Compound  Space group  System  observed  Method  Remark  Result
cubic SiGe(110)/tetragonal MgGeP<sub>2</sub>(110) junction  -  -  -  r2SCAN+rVV10 with dielectric-dependent hybrid r2SCAN band edges  not checked against measurements  CBM of SiGe relative to MgGeP<sub>2</sub> 0.02 eV
Li2HfO3  C2/c  -  -  r²SCAN  -  polaron mass for holes 7.9 m0
tetragonal NbP(001) on a cubic PbTe(100) substrate  -  -  -  r2SCAN+rVV10 with HSE06 band edges  this method failed a lab check: a barrier's change between two metals on one substrate  Φ<sub>Bn</sub> 0.00 eV
Au1 Cu1 Se4 Sn2  Fmm2  -  -  r2SCAN+rVV10  -  magnitude of C<sub>Q</sub>(Au) 577 MHz; highest zero-field quadrupole resonance frequency of the Au nuclei 290 MHz
VO2F  Cc  -  -  r²SCAN  -  F rms displacement from equilibrium along a, ⟨u_a²⟩^(1/2), at 298 K 0.102 Å; F rms displacement from equilibrium along b, ⟨u_b²⟩^(1/2), at 298 K 0.096 Å; u<sub>rms</sub>,∥c(F, 298 K) 0.100 Å
Ba2 Cu3 F14 Sr1  C2/c  -  -  r2SCAN shifted to the HSE06 gap  -  n at 589 nm 0.76
Cu2 S1 Si1 Te3 Zn1  Cm  Mn substitutional on Zn (Mn<sub>Zn</sub>), in the growth that favours it most  -  r2SCAN with HSE06 band edges  -  formation energy with the Fermi level at midgap 0.15 eV
Al<sub>0.8</sub>Ta<sub>0.2</sub>O<sub>1.7</sub>/GaN  -  -  -  r2SCAN with hybrid band edges  a learned potential made the glass; this method missed its lab check  hole barrier height 1.183 eV
As1 Bi3 Te6  R3m  holes in the valence band  -  r2SCAN + SOC  The undoped crystal's own electrons and holes change the coefficient by 10 μV/K or more up to 10¹⁹ per cm³ at 300 K, up to 10²⁰ at 600 K and up to 10²⁰ at 900 K, and the second set's often at heavier doping and lower temperature too. Those values, of which some even have their sign reversed, hang on the gap, and on giving electrons and holes the same relaxation time. r2SCAN usually makes a gap too narrow. HSE06 gives these bands a gap of 0.07 eV  600 K Seebeck coefficient when doped to 1e+18 carriers per cubic centimeter 13 μV K⁻¹; 600 K Seebeck coefficient when doped to 1e+19 carriers per cubic centimeter 62 μV K⁻¹; 600 K Seebeck coefficient when doped to 1e+21 carriers per cubic centimeter 64 μV K⁻¹
copper metaphosphate  C2/c  at 300 K  -  r²SCAN  -  κ<sub>L</sub> along a 1.0 W/mK; lattice thermal conductivity κ<sub>l</sub> in the b direction 1.9 W/mK
barite-type barium chromate  -  on the r2SCAN structure  band gap 2.63 eV (powder, UV-visible diffuse reflectance)  G0W0 from r2SCAN, plus r2SCAN's shift by spin-orbit coupling  -  calculated smallest direct band-gap energy E<sub>g</sub>,dir 5.10 eV
Ni1 Rh1 S4 V1  Imma  -  -  r2SCAN + SOC  -  magnetic anisotropy constant K 0.047 MJ/m³; E<sub>MCA</sub> 0.017 meV per magnetic atom